Computed values

rVV10 gives CrGa2Te4 [P-3m1] (remark: without LO-TO splitting) a highest phonon wavenumber at q = 0 (without LO–TO splitting) of 208 cm⁻¹.
r2SCAN+D4 gives GaAlAsSb [P3m1] a formation energy of -0.3 eV atom⁻¹.
PBEsol gives In2Ge2O7 (indium digermanate) [No. 227] a lowest optical phonon frequency at Γ (imaginary shown as negative) of 53.27 cm⁻¹.
r2SCAN+SOC gives the cobalt iridium silicide CoIrSi4 [No. 166] a N(E) within ~0.2 eV of E_F of 0.300 states/eV per atom.
LAK gives RuIr [P-6m2] a resistivity–mean free path product in the basal plane of 5.235 10⁻¹⁶ Ω m² and a bulk resistivity × MFP, c direction of 4.817 10⁻¹⁶ Ω m².
PBEsol predicts that chalcopyrite beryllium silicon nitride [No. 122] (at 2.5 GPa) has an average volume per atom of 8 Å³ per atom. Measurements on BeSiN2 (Pna21) at ambient pressure find a volume of 8.36 Å³/atom (diffraction).
HSE06 gives the niobium osmium antimonide NbOsSb [No. 216] an average volume per atom of 20 Å³ per atom.
LDA predicts that ordered Hf0.5Zr0.25Ti0.25Se2 [No. 12] has a computed E_g of 0.0 eV.
PBEsol predicts that CdSn3S4 [P4/mmm] (on the lattice of CdSn3Se4) has a lowest optical phonon frequency at Γ (imaginary shown as negative) of -109.1 cm⁻¹.
LDA (VWN)+SOC predicts that intermetallic MgZrAuPd [No. 216] has a computed E_g of 0.0 eV.
r2SCAN predicts that Bi1 Cs2 F5 O1 [No. 107] has a ρ_calc of 4.785 g/cm3, an average distance from each atom to its closest neighbor of 2.289 angstrom, a cell length a of 6.504 angstrom and a d_avg (Bi site to first-shell neighbours) of 1.932 angstrom.
BLYP gives Al5 N1 P3 Sb1 [No. 160] a formation energy of -0.6 eV atom⁻¹.
AM05 gives Ba2 Ca2 Cl1 Sb1 Te2 [No. 139] an average volume per atom of 37 Å³ per atom.
HSE06 gives intermetallic LaNiGa3 [No. 119] a computed E_g of 0.0 eV.
HSE06 predicts that Z-phase TaCrN [P4/nmm] (+1% biaxial strain in the (100) plane) has a computed E_g of 0.0 eV.
M06 gives Al1 Cd1 Sc1 Se3 Te1 [No. 1] a computed E_g of 2.9 eV.